DFT results

crystal; symmetry; case; method; remark; result; experimental value
monoclinic Ni₃PtSi₄Ti₄; Pm; neutral Si vacancy (VSi) (site 1 of 4), supercell size: 24 atoms; r2SCAN; -; "average displacement of first-nearest-neighbor atoms away from the defect site -0.065 Å; maximum host-atom displacement 0.184 Å"; -
tetragonal BiLaOSe₂; P4/nmm; -; r2SCAN; doubtful: it includes the strain energy of another functional's geometry; formation energy -1.94 eV/atom; -
orthorhombic NiPdSi(0 1 0) surface; Amm2; 11.2 Å slab; PBEsol; -; "average nearest-neighbor distance 2.319 Å; separation of the film's two opposite outermost atomic planes 9.265 Å; closest atom–atom distance 2.231 Å"; -
SnSi7; P-43m; neutral Sn vacancy, 32-atom cell; AM05; -; "total spin magnetic moment of the cell 0.015 μB; maximum atom-resolved spin moment 0.001 μB"; -
hexagonal Br₃CsI₃Mg₂Rb; P6̄m2; -; PBEsol; -; "theoretical density 4.070 g/cm3; average nearest-neighbor distance 2.989 Å; a-axis length 7.905 Å; unit-cell edge length c 6.690 Å; mean Cs–neighbor distance (12 nearest neighbors) 4.046 Å; mean Rb–neighbor distance (12 nearest neighbors) 3.996 Å"; -
monoclinic BaC₄N₄S₄Sr; C2; -; WC; doubtful: it includes the strain energy of another functional's geometry; mixing enthalpy with respect to C2/c BaC₂N₂S₂ and C2/c SrC₂N₂S₂ 2.117 meV atom⁻¹; -
trigonal ordered AlP₀.₅As₀.₅; P3m1; neutral As vacancy (VAs), 36-site supercell, all Δμ = 0 relative to the elemental phases; LDA; doubtful: it includes the strain energy of another functional's geometry; defect formation enthalpy ΔH_f 4.00 eV; -
K2NiF4-type F₄K₂Mn(0 0 1) surface; -; 19.7 Å slab; PBEsol; -; E_vac − E_CBM 1.07 eV; -
orthorhombic HfO₂; Pbca; -; MACE-MPA-0 (machine-learned potential); -; atomic volume 11.7 Å3/atom; volume = 11.04 Å³/atom (diffraction)
hexagonal ordered Hg₀.₅Zn₀.₅Se; P6₃mc; -; PET-OMAD-S (machine-learned potential); -; "elastic constant C44 18.37 GPa; Poisson's ratio ν_H in the Hill approximation 0.340; longitudinal wave speed c_L in a polycrystal 3.432 km/s; polycrystalline transverse sound velocity 1.690 km/s; θ_D from the mean sound velocity 192.1 K"; -
Ca3SnTa4O14; R-3m; -; SCAN; doubtful: it includes the strain energy of another functional's geometry; formation energy -3.10 eV/atom; -
monoclinic ordered Ga₀.₅Al₀.₅N(0 1 0) surface; Cm; 6.3 Å slab; PBE; -; γ_surf 1.90 J/m2; -